At the BLYP level, intermetallic CoCu3(110) surface (space group Pmmm, No. 47) (8.1 Å thick film) (remark: doubtful: it includes the strain energy of another functional's geometry) shows a surface energy of 1.21 J m-2.

According to PBEsol, the (100) surface of Ga4AlP4As (space group Imm2) (5.8 Å film) has a surface energy of 0.91 J m-2.

At the PBE+D3 level, a neutral S monovacancy (site 2 of 2) in magnesium sulfide MgS (space group P63mc, No. 186) (32-atom host supercell, S-rich regime) (remark: doubtful: it includes the strain energy of another functional's geometry) shows a formation energy E_f of 4.59 eV.

According to SevenNet-l3i5 (machine-learned potential), HfReS2Te2(110) surface (space group Imm2, No. 44) (5.3 Å thick film) has a surface energy of 0.35 J m-2.

As measured, bulk CSi (cubic 3C zincblende, F-43m) has a band gap of 2.4 eV. According to r²SCAN, β-CSi(110) surface (H-terminated 14.0 Å slab) has a computed VBM–CBM gap of 2.05 eV.

At the LDA level, a neutral Cr vacancy in rhombohedral CrCl3 (space group R-3) (32-atom cell, Cr-rich) (remark: doubtful: it includes the strain energy of another functional's geometry) shows a formation energy E_f of 4.80 eV.

According to LDA, CsCl-type BeNi has a density of states N(E) averaged over approximately E_F ± 0.2 eV of 0.482 states/eV per atom and an average band velocity magnitude at E_F of 4.390 10⁵ m/s.

At the PBEsol level, neutral interstitial H in rutile CrO2 (space group P42/mnm, No. 136) (24-atom host supercell, Cr-rich regime) shows a formation energy E_f of -0.72 eV.

According to PBE, a sheet of tungsten molybdenum telluride WMoTe4 (space group Pmmn, No. 59) (N = 2 layers) has a computed VBM–CBM gap of 0.97 eV.

At the PBEsol level, a neutral Si-on-W antisite (next to 4 Ge and 6 Si) in WGeSi (space group Cmmm) (36-atom cell) shows a density of states N(E) averaged over approximately E_F ± 0.4 eV of 0.275 states/eV per atom.

According to HSE06, a sheet of tetragonal BaF4Sn (N = 2 layers) (remark: doubtful: the step to a band edge, which was taken from another method's bands, may not hold here) has an electron affinity (EA) of 1.89 eV.

At the r²SCAN level, substitutional Sb on the S site (site 1 of 2) in Hg2SSe (space group P3m1, No. 156) (substituted fraction x = 1/8) shows a substitutional energy of 1.36 eV.

Measurements on bulk CdO (cubic, Fm-3m) find a smallest direct gap of 2.27 eV. According to HSE06, zinc-blende CdO(110) surface (10.9 Å thick film) has a computed smallest valence-to-conduction band gap at the same k-point of 1.502 eV.

At the PBE level, a sheet of HfSeTe (space group P3m1) (1 layer) shows a DOS at the Fermi level of 0.235 states/eV per atom.

At the PBE level, CdF3H5Mg3 (space group Amm2, No. 38) (remark: doubtful: it includes the strain energy of another functional's geometry) shows a formation energy referenced to the Cmmm phases of Mg3CdF8 and Mg3CdH8 of -37.16 meV atom⁻¹.

According to HSE06@PBE, a (110) slab of potassium selenide K2Se3 (space group Cmc21, No. 36) (6.0 Å thick film) has a valence band maximum below the vacuum level of 4.76 eV.